According to PBE, Co2MnS4 [No. 227] has a site magnetic moment (max.) of 3.43 Bohr magnetons, a Js of 0.00 T and an energy change from FM to the most stable non-FM ordering of -180.4 meV per magnetic atom. According to r2SCAN, NaCaCu2P2 [P63/mmc] has a cell volume per atom of 18.6 Å^3/atom. According to r2SCAN, CoAlSi [No. 129] has a calculated density of 4.63 g/cm^3, an energy relative to competing phases of 122 meV per atom, a cohesive energy (E_coh) of 4.64 eV per atom and a DOS at the Fermi level of 0.57 per eV per atom. According to r2SCAN+U, K3NiF6 [No. 12] (remark: the magnetic order is undecided) has a site magnetic moment (max.) of 0.90 Bohr magnetons, a Js of 0.07 T and an energy change from FM to the most stable non-FM ordering of 0.0 meV per magnetic atom. At the r2SCAN level, EuZr2NbN4 [R-3m] shows a B0 of 223 GPa. At the r2SCAN level, YCuMgTe3 [No. 160] shows a calculated density of 5.15 g/cm^3, an energy relative to competing phases of 38 meV per atom and a cohesive energy (E_coh) of 3.79 eV per atom. At the r2SCAN, on the structure from r2SCAN+rVV10, of the electrons alone level, Li3BN2 [No. 136] shows a r2SCAN refractive index of 1.911 and a birefringence Δn (r2SCAN) of 0.060. According to r2SCAN, Ti2NbAu [No. 40] has a calculated density of 9.50 g/cm^3, an energy relative to competing phases of -14 meV per atom, a cohesive energy (E_coh) of 5.14 eV per atom and a DOS at the Fermi level of 0.74 per eV per atom. At the r2SCAN level, Cr2NbN3 [No. 71] shows a net magnetization of 0.77 μB/atom. According to r2SCAN, Ag3VO4 [No. 161] has a formation energy per atom of -1.23 eV per atom. According to r2SCAN, LuAgS2 [No. 166] has a calculated density of 6.96 g/cm^3 and a cohesive energy (E_coh) of 4.76 eV per atom. At the r2SCAN level, LiInGe [No. 186] shows a formation energy per atom of -0.27 eV per atom. According to r2SCAN, CaLa3As3 [No. 161] has a cell volume per atom of 27.7 Å^3/atom. According to r2SCAN+rVV10, Li4SrAs2 [No. 166] has a cell volume per atom of 19.0 Å^3/atom. According to r2SCAN, GdAu2 [No. 62] has a cell volume per atom of 21.9 Å^3/atom. According to r2SCAN, Co9Ni7H4 [No. 160] has a formation energy per atom of 0.04 eV per atom. At the PBE level, Y3MgH4 [No. 164] shows a cell volume per atom of 16.4 Å^3/atom. According to PBE, half-Heusler ZrCoSb [No. 216] has a calculated density of 7.97 g/cm^3 and a cohesive energy (E_coh) of 5.39 eV per atom. At the PBE level, CsCrF3 [P4/mbm] shows a calculated density of 4.39 g/cm^3, an energy relative to competing phases of 127 meV per atom and a cohesive energy (E_coh) of 4.14 eV per atom. At the r2SCAN+U fit to orders, mean field level, rhombohedral LaCrO3 (transition: Néel) shows a mean-field T_N from exchange constants fitted to magnetic orderings of 262 K. At the r2SCAN level, ordered CoSe0.5S1.5 [No. 6] shows a site magnetic moment (max.) of 1.13 Bohr magnetons, a Js of 0.26 T, a spin polarization ratio at the Fermi energy (absolute value) of 100 % and an energy change from FM to the most stable non-FM ordering of 38 meV per magnetic atom. At the r2SCAN+rVV10 level, BaLa4NiSe4 [No. 166] shows a formation energy per atom of -1.84 eV per atom. Measurements on MnSe (P63mc) find a volume of 24.70 Å³/atom (diffraction). According to r2SCAN, MnSe [No. 223] has a cell volume per atom of 22.0 Å^3/atom. According to r2SCAN, La4SbTe7 [No. 115] has a B0 of 57 GPa. At the r2SCAN level, CaAlIrO5 [C2/c] shows a transport spin polarization for the optimal current direction of 0.0 %, a max. AM spin splitting of 0.00 eV, an avg. altermagnetic splitting ΔE_avg of 0.000 eV and an energy of the lowest non-altermagnetic order relative to the lowest altermagnetic order of -5.7 meV per magnetic atom. At the rev-vdW-DF2 level, CuSiO3 [No. 15] shows a site magnetic moment (max.) of 0.54 Bohr magnetons, a Js of 0.00 T and an energy change from FM to the most stable non-FM ordering of -52 meV per magnetic atom. At the r2SCAN+rVV10 level, LiAgB2O4 [P1] shows a net magnetization of 0.00 μB/atom. At the r2SCAN+U level, LiYVO4 [No. 129] shows a cell volume per atom of 11.0 Å^3/atom. At the r2SCAN+rVV10 level, HgCl2 [No. 62] shows a net magnetization of 0.00 μB/atom. In experiments on Be2SiO4 (R-3), the shear modulus is 98.9 GPa (isotropic average of measured elastic constants). At the r2SCAN level, Be2SiO4 [No. 58] shows a shear elastic modulus of 172 GPa and a Young's modulus (Y) of 419 GPa. At the r2SCAN+rVV10 level, Ag2CdSe2 [No. 164] shows a net magnetization of 0.00 μB/atom. According to r2SCAN, BaAuPb [No. 194] has a net magnetization of 0.00 μB/atom.